Calculated properties

cubic barium stannate / RPBE / calculated widest gap near the Fermi level: 0.253 eV / calculated gap between filled and empty levels: 0.253 eV [measured: band gap 2.99 eV (cubic perovskite, single crystal, 297 K, indirect, optical transmission)]
NaYF4 (R-3m) / HSEsol / calculated widest gap near the Fermi level: 8.725 eV / calculated gap between filled and empty levels: 8.725 eV
ZrHfO4 (P-4m2, #115), neutral antisite hafnium on the zirconium sublattice, (001)-oriented, in-plane biaxial strain of +1%, supercell size 24 atoms / HSE06@PBE / calculated widest gap near the Fermi level: 6.153 eV / calculated gap between filled and empty levels: 6.153 eV
GaAl2N3 (Cm, #8) / r²SCAN / calculated widest gap near the Fermi level: 3.658 eV / calculated gap between filled and empty levels: 3.658 eV [measured: GaAl2N3 (alloy, P63mc): band gap 4.87 eV (film, optical transmittance and reflectance)]
ScGe2SbTe5 (P3m1, #156), neutral missing germanium atom (site 2 of 2), periodic cell with 36 atoms / rev-vdW-DF2 / calculated widest gap near the Fermi level: 0.448 eV / calculated gap between filled and empty levels: 0.000 eV
wurtzite GaN (P63mc), under +0.75% of biaxial strain in the (0001) plane / GGA-PBE / calculated widest gap near the Fermi level: 1.643 eV / calculated gap between filled and empty levels: 1.643 eV [measured: unstrained GaN (wurtzite, P63mc): band gap 3.4 eV (at Γ)]
tetragonal CsAuCl3 perovskite (I4/mmm), neutral Cu interstitial, 30-atom cell / PBE+D3 (remark: doubtful) / calculated widest gap near the Fermi level: 1.519 eV
In2Ga2SSe3 (R3m, #160), neutral antisite gallium on the indium sublattice (site 1 of 2), periodic cell with 32 atoms / PBE+D3(BJ) / calculated widest gap near the Fermi level: 0.449 eV / calculated gap between filled and empty levels: 0.449 eV
SnGeO4 (P-42_1m, #113), vanadium substituting for tin, dopant: V, 25% / HSE (remark: doubtful) / calculated widest gap near the Fermi level: 3.095 eV
FeSi-type RuSi (P213) / HSE / calculated widest gap near the Fermi level: 0.892 eV / calculated gap between filled and empty levels: 0.892 eV [measured: band gap 0.26 eV (electrical transport)]
Cd3HgSe4 (P3m1, #156) / mBJ / calculated widest gap near the Fermi level: 1.217 eV / calculated gap between filled and empty levels: 1.217 eV
In3AlPAs3 (P3m1) / LAK / calculated widest gap near the Fermi level: 1.252 eV / calculated gap between filled and empty levels: 1.252 eV
rhombohedral bismuth ferrite (R3c, #161) / GGA-PBE / calculated widest gap near the Fermi level: 0.861 eV / calculated gap between filled and empty levels: 0.861 eV
Cd4Se3S (P-43m), neutral Cd vacancy, 32-atom cell / revTPSS (remark: doubtful: the moment doesn't fit the electron count, so bands are partly filled on this k-mesh) / calculated widest gap near the Fermi level: 0.976 eV / calculated gap between filled and empty levels: 0.000 eV
rhombohedral lanthanum chromite, neutral lithium interstitial, periodic cell with 30 atoms / GGA-PBE / calculated widest gap near the Fermi level: 1.330 eV / calculated gap between filled and empty levels: 0.000 eV [measured: undoped LaCrO3 (orthorhombic, Pnma): optical gap 3.4 eV (optical measurement)]
SnC7 (P-43m, #215), aluminum substituting for tin, site fraction 1/4 / LDA / calculated widest gap near the Fermi level: 1.760 eV / calculated gap between filled and empty levels: 0.000 eV
GeSi5N8 (Pm, #6), carbon substituting for nitrogen (site 1 of 8), site fraction 1/16 / HSE06@PBE / calculated widest gap near the Fermi level: 2.094 eV / calculated gap between filled and empty levels: 1.704 eV / net spin moment of the cell: 1 μB / largest spin moment on one atom: 0.232 μB
Hf3ZrS8 (P-3m1, #164), neutral missing sulfur atom (site 2 of 4), periodic cell with 36 atoms / r²SCAN (remark: doubtful: the moment doesn't fit the electron count, so bands are partly filled on this k-mesh) / calculated widest gap near the Fermi level: 0.729 eV / calculated gap between filled and empty levels: 0.000 eV
ZrTiGe2O8 (Immm, #71), neutral antisite titanium on the zirconium sublattice, periodic cell with 48 atoms / GGA-PBEsol / calculated widest gap near the Fermi level: 1.327 eV / calculated gap between filled and empty levels: 1.327 eV
WS2 (tungsten disulfide), freestanding sheet / HSE06@PBE / calculated widest gap near the Fermi level: 2.436 eV / calculated gap between filled and empty levels: 2.436 eV
tetragonal tungsten(VI) oxide (P4/nmm, #129), neutral missing oxygen atom (next to 2 W), periodic cell with 32 atoms / GGA-PBE / calculated widest gap near the Fermi level: 1.199 eV / calculated gap between filled and empty levels: 0.000 eV [measured: WO3 (P21/c): band gap 2.8 eV (n-type)]
Y2ScInN4 (R-3m, #166) / HSE03 / calculated widest gap near the Fermi level: 1.643 eV / calculated gap between filled and empty levels: 1.643 eV
InAlN2 (P3m1, #156), neutral lithium interstitial, biaxial ε∥ = +1.5%, (0001) plane in the ordered lattice's basis, cell size 36 atoms / TPSS / calculated widest gap near the Fermi level: 0.829 eV / calculated gap between filled and empty levels: 0.000 eV [measured: Al0.5In0.5N (alloy, wurtzite, P63mc): optical gap 2.56 eV (film, sputtered on sapphire, degenerate n-type 10^20-10^21 cm-3, Burstein-Moss shifted)]
halite (sodium chloride), neutral missing chlorine atom, periodic cell with 54 atoms / GGA-PBEsol / calculated widest gap near the Fermi level: 3.930 eV / calculated gap between filled and empty levels: 0.446 eV [measured: undoped NaCl (NaCl structure, Fm-3m): band gap 8.5 eV (approximate value)]